First-principles data

| Formula | Space group | Method | Result | experiment |
|---|---|---|---|---|
| AsP | P2$_1$3, cubic | r2SCAN meta-GGA | computed band gap 1.31 eV | AsP (alloy, Cmce): band gap 0.23 eV (FTIR absorption) |
| TaNbS | P4/nmm, tetragonal | r²SCAN+rVV10 | formation enthalpy -0.79 eV/atom | - |
| NaSrAlF$_6$ | F$\bar{4}$3m, cubic | DFT (PBE) | volume 14.3 Å³/atom | NaSrAlF6 (Pna21): volume 12.72 Å³/atom (diffraction) |
| NbVNi2B2 | Pmn21 | r2SCAN meta-GGA | magnetic moment per atom 0.00 μB/atom | - |
| CsNaMgI$_4$ | I$\bar{4}$, tetragonal | r2SCAN meta-GGA | magnetic moment per atom 0.00 μB/atom | - |
| Cs3Bi2I6Cl3 | P-3m1 | HSE06 hybrid DFT | computed min. direct gap 2.79 eV | band gap 2.07 eV |
| Li$_3$TaS$_4$ | P$\bar{4}$3m, cubic | G0W0@r²SCAN | computed minimum direct gap minus fundamental gap from G0W0, excluding exciton binding 0.32 eV | - |
| Fe$_3$GeO$_6$ | C2, monoclinic | r²SCAN+U | formation enthalpy -1.69 eV/atom | - |
| Mn$_5$VO$_8$ | F$\bar{4}$3m, cubic | r2SCAN meta-GGA | maximum magnetic moment on an individual atom 3.79 μ_B; saturation magnetization 1.06 T; Fermi-level spin polarization magnitude 100 %; energy advantage of parallel spin alignment over the best alternative arrangement -30 meV per magnetic atom | - |
| Mn$_2$VO$_6$ | Pbcn, orthorhombic | r²SCAN+U | formation enthalpy -2.04 eV/atom | - |
| La$_3$AgGeS$_7$ | P6$_3$, hexagonal | HSE06 hybrid DFT | computed min. direct gap 2.99 eV; density 4.90 g/cm3; signed distance to the hull of all other phases (positive above) -36 meV/atom | band gap 2.5 eV (hexagonal), density 4.966 g/cm³ (hexagonal, calculated from X-ray cell) |
| CsCdAlSe$_3$ | P222$_1$, orthorhombic | HSE06 hybrid DFT | computed band gap 2.33 eV | - |
| Cu2WO5 | P-1 | r2SCAN meta-GGA | computed min. direct gap 0.68 eV | - |
| NaNbO3 | Pmc21 | DFT (PBE) | formation enthalpy -2.50 eV/atom | NaNbO3 (Pbcm): formation enthalpy -1315.9 kJ/mol, or -2.7277 eV/atom (298 K) |
| Na$_3$LuBr$_6$ | P2$_1$/c, monoclinic | HSE06 hybrid DFT | computed band gap 5.55 eV | - |
| HfBF | P$\bar{3}$m1, trigonal | r²SCAN+rVV10 | formation enthalpy -2.09 eV/atom | - |